Calculated properties

| Crystal | Symmetry | Functional | Result | measured |
|---|---|---|---|---|
| Ba$_3$Mn$_2$NbO$_9$ | C2/m, monoclinic | r2SCAN+U | largest spin moment within a sphere 3.08 μB | - |
| Na$_3$HfV$_2$Se$_6$ | C2/m, monoclinic | r2SCAN | largest spin moment within a sphere 2.15 μB | - |
| Ba$_2$Ag(BO$_3$)$_2$ | C2/m, monoclinic | r2SCAN | largest spin moment within a sphere 0.31 μB | - |
| TlCu$_2$SnCl$_8$ | P$\bar{1}$, triclinic | r2SCAN+U+rVV10 | largest spin moment within a sphere 0.31 μB | - |
| RaLaZnRuO$_6$ | Cm, monoclinic | r2SCAN | largest spin moment within a sphere 1.51 μB | - |
| Sr2La2CoFeO8 | Pm | r2SCAN+U | largest spin moment within a sphere 3.79 μB | - |
| MnRu$_6$Si$_5$ | Cmmm, orthorhombic | r2SCAN | largest spin moment within a sphere 3.55 μB | - |
| Cs$_2$Li$_2$PuTe$_4$ | C2/m, monoclinic | r2SCAN+rVV10 | largest spin moment within a sphere 4.57 μB | - |
| CrNiAl2 | P4/mmm | r2SCAN | largest spin moment within a sphere 2.67 μB | - |
| CrF5 | P21 | r2SCAN+U+rVV10 | largest spin moment within a sphere 0.83 μB; best other order less best altermagnet -0.9 meV per magnetic atom | - |
| thiospinel Co$_2$MnS$_4$ | - | r2SCAN | largest spin moment within a sphere 3.90 μB | - |
| Mg$_3$VNi$_2$ | Fd$\bar{3}$m, cubic | r2SCAN | largest spin moment within a sphere 1.13 μB; mean spin splitting in the top 1 eV of filled states 0.051 eV; mean spin splitting in the bottom 1 eV of empty states 0.073 eV; largest spin polarisation of a current 32 %; best other order less best altermagnet 11 meV per magnetic atom | - |
| Ag$_3$NpCl$_7$ | Cm, monoclinic | r2SCAN+U | largest spin moment within a sphere 2.90 μB | - |
| FePa$_2$S$_6$ | P2$_1$/c, monoclinic | r2SCAN | largest spin moment within a sphere 3.32 μB; mean spin splitting in the top 1 eV of filled states 0.042 eV; mean spin splitting in the bottom 1 eV of empty states 0.014 eV; best other order less best altermagnet 1.9 meV per magnetic atom | - |
| Fe$_3$Ir | P6$_3$/mmc, hexagonal | r2SCAN | largest spin moment within a sphere 2.92 μB | - |
| Ba$_2$PdTeO$_6$ | C2/m, monoclinic | r2SCAN | largest spin moment within a sphere 1.21 μB | - |
| FeAuZn$_6$ | P4/mmm, tetragonal | r2SCAN | largest spin moment within a sphere 2.63 μB | - |
| V$_5$Ge$_2$Si | I4/mcm, tetragonal | r2SCAN | largest spin moment within a sphere 0.77 μB; mean spin splitting in the top 1 eV of filled states 0.013 eV; mean spin splitting in the bottom 1 eV of empty states 0.017 eV; largest spin polarisation of a current 0.0 %; best other order less best altermagnet 6.4 meV per magnetic atom | - |
| KTl$_2$OsBr$_8$ | P2/m, monoclinic | r2SCAN+rVV10 | largest spin moment within a sphere 1.32 μB | - |
| Li3Fe2(PO4)3 | P21/c | r2SCAN+U | largest spin moment within a sphere 3.99 μB; best other order less best altermagnet -3.7 meV per magnetic atom | - |
| double perovskite Sr$_2$ScOsO$_6$ | - | r2SCAN | largest spin moment within a sphere 1.32 μB; mean spin splitting in the top 1 eV of filled states 0.006 eV; mean spin splitting in the bottom 1 eV of empty states 0.005 eV; best other order less best altermagnet -3.0 meV per magnetic atom | ordered moment = 1.6 μB (powder, for Os, neutron diffraction) |
| Am$_2$TiVO$_6$ | C2/m, monoclinic | r2SCAN+U | largest spin moment within a sphere 5.77 μB | - |
| La$_2$CoSn$_4$ | Amm2, orthorhombic | r2SCAN | largest spin moment within a sphere 1.32 μB | - |
| CaFeCoB2 | I-4m2 | r2SCAN | largest spin moment within a sphere 1.22 μB | - |